Computed values

(110)-oriented tetragonal NbNi₂Al surface in P4/mmm, 5.9 Å film | HSE06 | calculated Eg: 0.00 eV [expt.: bulk NbNi2Al (Heusler, Fm-3m): band gap = 0 eV (a metal, no gap)]
monoclinic ordered GaP₀.₅As₀.₅ in P2₁/m | HSE06 | calculated Eg: 1.07 eV [expt.: GaP0.5As0.5 (alloy, F-43m): band gap = 2.0 eV (300 K)]
hexagonal VCu₂ in P6/mmm | HSE06 | calculated Eg: 0.00 eV
(101̄0)-oriented hexagonal Sc₂Co₃Al surface in P6₃/mmc, 4.3 Å film | HSE06 | calculated Eg: 0.00 eV
PbGeSi14C4 in P1 | MS1 | calculated Eg: 0.16 eV
(110)-oriented tetragonal Hf₄PdCu surface in P4/mmm, 9.0 Å film | N12 | calculated Eg: 0.00 eV
(112̄0)-oriented trigonal Zr₂Ni₃CuGa₂ surface in P3m1, 6.1 Å film | HSE06 | calculated Eg: 0.00 eV
cubic Ta₃Nb₄Mo in Im3̄m | HSE06 | calculated Eg: 0.00 eV
(112̄0)-oriented rhombohedral La₂FeSnO₆ surface in R3̄, 5.8 Å film | HSEsol (remark: not the ground state) | calculated Eg: 1.07 eV
Cd2Hg2STe3 in R3m, (11-20) surface, 6.7 Å film | HSE06 | calculated Eg: 1.70 eV
(010)-oriented monoclinic Ba₂CN₂I₂ surface in C2/m, 7.1 Å film | HISS | calculated Eg: 4.48 eV
(001)-oriented tetragonal Ca₄FeO₅ surface in I4/m, 9.4 Å film | TASK | calculated Eg: 0.26 eV
(110)-oriented tetragonal Ag₃CuAl₂ surface in P4mm, 8.6 Å film | HSEsol | calculated Eg: 0.00 eV
(110)-oriented monoclinic ordered RbCl₀.₈I₀.₂ surface in C2/m, 13.4 Å film | HSE06 | calculated Eg: 4.83 eV
(101̄0)-oriented rhombohedral ZnPbF₆ surface in R3̄, 4.6 Å film | LDA | calculated Eg: 0.25 eV
(100)-oriented tetragonal Ga₄NPAs₂ surface in I4̄2m, 8.0 Å film | HISS (remark: doubtful: the run may have ended in a false, metastable or unconverged electronic or spin state) | calculated Eg: 0.00 eV
Ca2AuGa in Amm2, (010) surface, 4.1 Å film | PBEsol | calculated Eg: 0.00 eV
(112̄0)-oriented trigonal MgCd₂Se₂Te surface in P3m1, 4.4 Å film | rMS-RPBEl | calculated Eg: 2.63 eV
(100)-oriented tetragonal Ca₆ZnAl surface in I4/mmm, 10.5 Å film | PBEsol | calculated Eg: 0.00 eV
(100)-oriented monoclinic HfAu₅ surface in C2/m, 13.2 Å film | HSE12s | calculated Eg: 0.00 eV
(100)-oriented monoclinic SnSe₃ surface in P2₁/m, 16.8 Å film | HSE06 (remark: doubtful: the gap is so narrow that the bands may be crossed or inverted) | calculated Eg: 0.14 eV
MnRuNiGa in F-43m, (110) surface, 4.1 Å film | PBEsol+DMFT | calculated Eg: 0.00 eV
Rh₂AgSn₂, (100)-cut slab, about 11 Å thick (on the ordered crystal's own axes), with Pd for the outermost Rh | HSE06 | calculated Eg: 0.00 eV
orthorhombic RuCu₆Ni₂ in Immm | HSE06 | calculated Eg: 0.00 eV
(100)-oriented tetragonal ZrCuGeAs surface in P4/nmm, 9.2 Å film | PBEsol | calculated Eg: 0.00 eV
cubic Zr₄OsRu₃Fe₄Sn₄ in P4̄3m | HSE06 | calculated Eg: 1.16 eV
Cd4ZnS4Se in Imm2, (010) surface, 4.1 Å film | HSE03+SOC | calculated Eg: 2.74 eV
monoclinic ordered W₀.₅Mo₀.₅STe in P2/m, 2D form, 2 layers | GW (G₀W₀@r2SCAN) | calculated Eg: 1.62 eV
(0001)-oriented hexagonal Sr₃IrN₃ surface in P6₃/m, 10.5 Å film | HSE06 | calculated Eg: 0.00 eV
cubic Hf₄Ir₃RhAs₄ in P4̄3m | LDA | calculated Eg: 0.00 eV
(010)-oriented orthorhombic MgNiIn surface in Pnma, 8.6 Å film | HSE06 | calculated Eg: 0.00 eV
triclinic ZrS₂Br₂ in P1̄, 2D form, 4 layers | HISS (remark: doubtful: the cell may not be fully relaxed) | calculated Eg: 2.71 eV